## Li4MgSeS2 (R-3m, no. 166)
HSE06 hybrid DFT results
net magnetic moment: 0.00 μB per atom

## Zn3BeTe4 (P-43m, no. 215)
r2SCAN+rVV10 results
net magnetic moment: 0.00 μB per atom

## Li2AuSb (F-43m, no. 216)
r2SCAN meta-GGA results
density: 7.85 g/cm³
energy above competing phases: 6 meV/atom
cohesive energy: 2.86 eV/atom
states at Fermi level: 0.05 per eV per atom

## GaSiO2(PO4) (P1, no. 1)
r2SCAN meta-GGA results
remark: without LO-TO splitting
highest zone-center phonon frequency: 1155 cm⁻¹

## kyawthuite (BiSbO4) (C2/c)
r2SCAN meta-GGA results
density-of-states mass of the electrons: 1.38 mₑ
electron mass in the lightest direction: 0.45 mₑ
electron mass in the heaviest direction: 4.30 mₑ
electrons' distance to the next band at their edge: 0.80 eV
density-of-states mass of the holes: 4.08 mₑ
hole mass in the lightest direction: 1.26 mₑ

## CaAu (Pnma, no. 62)
r2SCAN meta-GGA results
share of sunlight that a flat surface absorbs: 37 %
plasmonic quality −ε1/ε2 at 633 nm: 1.13
reflectance at 633 nm: 66 %
transmittance of daylight through a film 10 nm thick: 52 %
contrast of the reflectance between polarisations at 633 nm: 28 points
ratio of the second-greatest to the greatest of the three principal plasma energies: 0.92

## TlTaS3 (Pnma, no. 62)
r2SCAN meta-GGA results
calculated least direct gap: 0.74 eV
measured: optical gap 0.78 eV (at an unstated temperature)

## Ir3Se8 (R-3, no. 148)
r2SCAN meta-GGA results
volume: 19.8 Å³ per atom

## CdSiAs2 (Pna21)
r2SCAN+rVV10 results
hole mass in the heaviest direction: 1.28 mₑ
holes' distance to the next band at their edge: 0.22 eV
electrons' least distance to the next band, among the states near their edge: 0.23 eV
holes' least distance to the next band, among the states near their edge: 0.13 eV
distance from the electrons' edge to the other spin's: 0.00 eV
distance from the holes' edge to the other spin's: 0.00 eV

## ZrO2 (Pbcn), temperature: 300
r2SCAN meta-GGA results
share of the heat-carrying phonons' scattering that is by four-phonon collisions at 300 K by the Boltzmann equation in r2SCAN: 4 %
free path beyond which half of the heat is carried at 300 K by the Boltzmann equation in r2SCAN: 13.8 nm

## TiMo (Fd-3m)
r2SCAN meta-GGA results
density: 7.45 g/cm³
cohesive energy: 5.22 eV/atom
states at Fermi level: 1.289 per eV per atom

## ScO(OH) (Pmn21)
r2SCAN meta-GGA results
remark: without LO-TO splitting
highest zone-center phonon frequency: 3129 cm⁻¹